formula & symmetry & system & experiment & functional & result \\
\hline
Li$_2$ZrTeO$_6$ & R3 & T/K = 300 & thermal conductivity = 4.14 W/(m K) (in the basal plane, 295 K), thermal conductivity = 4.86 W/(m K) (along c, 295 K) & r2SCAN & lattice thermal conductivity along the a axis 7.1 W/(m K); κ$_L$ along b 7.1 W/(m K); κ$_L$ along c 7.6 W/(m K) \\
Cu$_8$O$_7$ & Cm & T/K = 600 & - & r2SCAN & phonon thermal conductivity (κ$_{ph}$) 4.2 W/(m K); lattice contribution to thermal conductivity in the isotopically pure limit 4.2 W/(m K); phonon thermal conductivity κ$_{ph}$ in grains of size 100 nm 3.5 W/(m K); thermal diffusivity of the lattice 1.2 mm²/s; constant-volume heat capacity 3.50 MJ/(m³ K); heat-capacity-weighted anharmonic linewidth (% of frequency) 4.8 \\